Calculated properties

| Formula | Symmetry | System | Theory | Remark | Highest zone-center phonon frequency [cm-1] | measured |
|---|---|---|---|---|---|---|
| Ag2ZnSiS4 | I-4 | +1.6% uniaxial strain along [110], other dimensions held | DFT-r2SCAN | without LO-TO splitting | 489 | - |
| indium niobate | Pnc2, #30 | +2.4% biaxial strain in the (001) plane, other dimensions held | DFT-r2SCAN | without LO-TO splitting | 804 | unstrained InNbO4 (P2/c): highest zone-centre phonon 817 cm⁻¹ (powder, Raman spectroscopy) |
| L12 TiPd3 | Pm-3m | -2% biaxial strain in the (001) plane | DFT-HSE06 | without LO-TO splitting | 234 | - |
| Rb3MoO3F3 | R3, #146 | - | DFT-PBEsol | without LO-TO splitting | 885 | - |
| VMnF6 | R-3 | - | DFT-r2SCAN | not the ground state; doubtful: the run may have ended in a false, metastable or unconverged electronic or spin state; without LO-TO splitting | 600 | - |
| Al8NP7 | P-4m2 | - | DFT-r2SCAN | without LO-TO splitting | 541 | - |
| SrCuZn2Ga | Imm2, #44 | - | DFT-PBEsol | without LO-TO splitting | 194 | - |
| K2NiF4-type Ca2SiO4 | I4/mmm | +2% biaxial strain in the (100) plane | DFT-PBEsol | without LO-TO splitting | 781 | - |
| NbTaMo4 | Cmmm, #65 | +4.5% shear strain between [100] and [001] | PET-OMat-S (machine-learned potential) | without LO-TO splitting | 258 | - |
| orthorhombic SiS2 | Ibam | -0.5% uniaxial strain along [100] | r2SCAN+D3(BJ) | without LO-TO splitting | 626 | unstrained SiS2 (bulk chain structure of edge-sharing tetrahedra, Ibam): highest zone-centre phonon 630 cm⁻¹ (Raman) |
| InAlB2P4 | Pmm2, #25 | - | DFT-r2SCAN | without LO-TO splitting | 657 | - |
| BaSi2 | P6/mmm | - | DFT-HSE06 | without LO-TO splitting | 450 | BaSi2 (orthorhombic, Pnma): highest zone-centre phonon 486 cm⁻¹ (film, Raman microscopy) |
| TiAg2Sb | P4/mmm | - | DFT-PBEsol | without LO-TO splitting | 239 | - |
| InGa3P3Sb | R3m, #160 | - | SevenNet-0 (machine-learned potential) | without LO-TO splitting | 344 | - |
| InScB2N4 | I-42m, #121 | on the lattice of InGaB2N4 | DFT-PBEsol | without LO-TO splitting | 887 | - |
| ilmenite-type CaPbO3 | R-3 | - | SevenNet-0 (machine-learned potential) | without LO-TO splitting | 509 | - |